Within PET-OMat-S+D3(BJ) (machine-learned potential), sulvanite-type copper tantalum sulfide is found to have a cell volume per atom of 19.7 Å³/atom.

intermetallic BeHg<sub>2</sub>Zn (P2<sub>1</sub>) was studied in GGA-PBEsol, where its cell volume per atom equals 17.7 Å³/atom.

MoSTe (P6<sub>3</sub>mc) was studied in PBE+D3(BJ), where its cell volume per atom equals 20.3 Å³/atom.

intermetallic MgLi (R-3m) was studied in GGA-PBEsol, where its cell volume per atom equals 19.8 Å³/atom.

In the lab, AgAlSe2 (I-42d) shows a volume of 23.83 Å³/atom (diffraction). chalcopyrite silver aluminium selenide was studied in MACE-MPA-0 (machine-learned potential), where its cell volume per atom equals 25.4 Å³/atom.

Experimentally, InSb (F-43m) has a volume of 33.85 Å³/atom (diffraction). Within r²SCAN, indium(III) antimonide (InSb) (Pa-3) is found to have a cell volume per atom of 32.1 Å³/atom.

In experiments on SnO2 (P42/mnm), the volume is 11.91 Å³/atom (diffraction). stannic oxide (SnO<sub>2</sub>) (P-3m1) was studied in PBE+D3(BJ), where its cell volume per atom equals 13.7 Å³/atom.

In the lab, Sr (Fm-3m) shows a volume of 56.32 Å³/atom (diffraction). face-centered cubic strontium was studied in DFT-LDA, where its cell volume per atom equals 45.8 Å³/atom.